First-principles data

A nickel-on-copper substitution (Ni$_\text{Cu}$) in Be$_{2}$CuBS$_{4}$ in #31 was studied in r2SCAN, against HSE06's band edges, where its E$_{C}$ − E$_{D}$ equals 2.73 eV, its acceptor ionisation energy (E$_{A}$ − E$_{V}$) equals 2.32 eV, its trap depth of the deepest defect level, relative to the nearest band edge equals 1.34 eV, its acceptor-related photoluminescence band maximum ħω_max equals 2.08 eV and its classical energy barrier to non-radiative capture at the defect equals 4.63 eV.

Within r2SCAN+rVV10, InZn$_{2}$HgNaTe$_{5}$ in #19 is found to have a bulk modulus K of 33 GPa.

The (1 1 2) surface plane of Re$_{2}$MoAs$_{7}$ in #139 was studied in RPBE, where its adsorption energy of atomic hydrogen at the GGA-RPBE level equals -0.10 eV.

Within DFT-r2SCAN, SRO in #63 is found to have a bulk modulus K of 168 GPa. As measured, SrRuO3 (orthorhombic perovskite, Pnma) has a bulk modulus of 192 GPa (powder, 300 K, high-pressure XRD equation of state).